Calculations on Ta2Cl [C2/m] with SevenNet-l3i5 (machine-learned potential) yield a ΔE_f of -0.08 eV per atom.
With SevenNet-0 (machine-learned potential), we obtain for Na1 Nb1 O6 W1 [R3] (remark: without LO-TO splitting) a highest Γ-point phonon frequency of 954 1/cm.
With r2SCAN meta-GGA, we obtain for Al1 As1 Ga1 N1 [P3m1] (with the lattice vectors of GaAlNP) (remark: doubtful) a density of electronic states g(E) within roughly 0.2 eV on either side of the Fermi level of 0.106 states/eV per atom.
With PW91, we obtain for C4 Si3 Sn1 [Cm] a theoretical band gap of 2.03 eV.
With HSE03, we obtain for Mo2 O11 Ta2 [R-3m] (under 8 GPa pressure) a theoretical band gap of 3.89 eV.
Calculations on WMoN2 [Cc] (-2% biaxial strain in the (001) plane) with r2SCAN meta-GGA yield a first-shell N bond distance (max.) of 2.234 Å and a strain perpendicular to the (001) plane of 1.458 %.
With DFT (PBEsol), we obtain for Au2PbSnTe4 [I-4] (remark: doubtful) a density of electronic states g(E) within roughly 0.2 eV on either side of the Fermi level of 0.277 states/eV per atom.
Calculations on Ga1 Nb1 S4 [P2/m] (-1% (100) biaxial strain) with PBE+D3(BJ) yield a first-shell Ga bond distance (max.) of 2.631 Å and a strain perpendicular to the (100) plane of 0.518 %.
With DFT (PBEsol), we obtain for Ba2YTaO6 [P4/mmm] (+2% uniaxial strain along [110], other dimensions held) a mean NN distance of 2.215 Å, a shortest Y–neighbor distance in the first coordination shell of 2.106 Å and a first-shell Y bond distance (max.) of 2.311 Å.
In the lab, MgZn2 (η', distorted Ni2In (B8_2) type, P21/m) shows a density of 4.34 g/cm³ (density from lattice constants, precipitate in Al-Zn-Mg alloy, electron diffraction). With DFT (PBEsol), we obtain for cubic Laves phase MgZn2 a density of 5.385 g/cc, a mean NN distance of 2.714 Å, a length of lattice vector a of 7.259 Å and a mean bond length between the Zn site and its 6 nearest neighbours of 2.567 Å.
With DFT (PBE), we obtain for Ge1 Si5 [P3m1] (+2% (0001) biaxial strain) a directionally averaged hole effective mass (harmonic mean) of 0.203 mₑ, an energy difference ΔE with respect to the unstrained lattice of 10.58 meV/atom and an average in-plane normal stress (+ tensile, − compressive) of 3.908 GPa.
With DFT (PBEsol), we obtain for an isolated sheet of Mo1 S1 Se1 (uniaxially strained in-plane by +2%, normal to a shortest lattice vector) an energy difference ΔE with respect to the unstrained lattice of 4.133 meV/atom and a 2D uniaxial stress σ (positive in tension) of 2.322 N/m.
With r2SCAN meta-GGA, we obtain for Mo1 O7 Sr3 Zr1 [I4mm] (remark: doubtful: it includes the strain energy of another functional's geometry) a ΔE_f of -3.10 eV per atom.
With DFT-LDA, we obtain for O8 Ti3 V1 [C222] a magnetic moment per atom of 0.08 μ_B/atom.
Calculations on Br1 Cl1 Tl2 [P4/mmm] with DFT (PBEsol) yield a lowest optical phonon frequency at Γ (imaginary shown as negative) of 15.70 1/cm.
With DFT (PBEsol), we obtain for Ge1 Hf1 O6 Zr1 [P3m1] an effective mass of electrons of 1.03 mₑ.
In experiments on HfSe2 (P-3m1), the band gap is 1.1 eV. With PBE+D3(BJ), we obtain for 1T-HfSe2 [P-3m1] a theoretical band gap of 0.27 eV.
Calculations on Ni1 Pd1 Pt2 Si4 [Pm] (sheared by +1.2% between the [100] and [010] axes) with DFT (PBEsol) yield a mean NN distance of 2.369 Å, a shortest Pt–neighbor distance in the first coordination shell of 2.348 Å and a first-shell Pt bond distance (max.) of 2.865 Å.
Calculations on Re2CoGa [Fm-3m] with MACE-MPA-0 (machine-learned potential) (remark: without LO-TO splitting) yield a highest Γ-point phonon frequency of 196 1/cm.
As measured, Co (P63/mmc) has a volume of 11.07 Å³/atom (diffraction). Calculations on hcp Co [P63/mmc] with EAM (force field) yield an average volume per atom of 11.1 Å^3/atom.
With r²SCAN+D4, we obtain for Al1 Ga1 N1 P1 [R3m] a theoretical band gap of 0.00 eV.
With DFT (PBE), we obtain for Hf1 Mo1 N2 [P-3m1] (-3% (0001) biaxial strain) a density of electronic states g(E) within roughly 0.2 eV on either side of the Fermi level of 0.237 states/eV per atom, an energy difference ΔE with respect to the unstrained lattice of 37.02 meV/atom and an average in-plane normal stress (+ tensile, − compressive) of -18.69 GPa.
As measured, Lu1 Ni4 P2 (P42/mnm) has a = 7.047, c = 3.583 Å (powder X-ray diffraction). Calculations on Lu1 Ni4 P2 [P4_2/mnm] with DFT (PBE) yield a length of lattice vector a of 7.024 Å and a c-axis length of 3.580 Å.
When Al1 Ga1 O3 (alloy, R-3c) is measured, the band gap is 6.45 eV (film, XPS energy-loss onset). With DFT (PBE), we obtain for Al1 Ga1 O3 [Cm] a theoretical lowest direct band-gap energy E_dir of 3.096 eV.